Simulation summary

zircon-type ZrSiO4 / BLYP / isotropic shear modulus: 95.2 GPa / isotropic Young's modulus: 245 GPa / isotropic Poisson's ratio: 0.289 / elastic constant C11: 353 GPa / elastic constant C12: 51.0 GPa / elastic constant C13: 136 GPa [measured: shear modulus = 109 GPa (zircon, single crystal, 298 K, isotropic average, nonmetamict), Young's modulus = 165 GPa (zircon, ceramic, 298 K), Poisson's ratio = 0.25 (zircon, 298 K), C11 = 423.7 GPa (zircon, single crystal, nonmetamict), C12 = 75.3 GPa (zircon, 293 K, resonant ultrasound spectroscopy), C13 = 154.2 GPa (zircon, single crystal, 298 K)]
Heusler Ru2MnSi / PBE+D3 / spin moment of Mn: 2.88 μB
antifluorite dilithium oxide / rev-vdW-DF2 / theoretical least direct gap: 5.42 eV
Ag2CrO4 in Pnma / PBE / lattice constant a: 10.287 Å / lattice constant b: 7.011 Å / lattice constant c: 5.646 Å [measured: a = 10.065, b = 7.013, c = 5.538 Å (powder X-ray diffraction, on the paper's own axes)]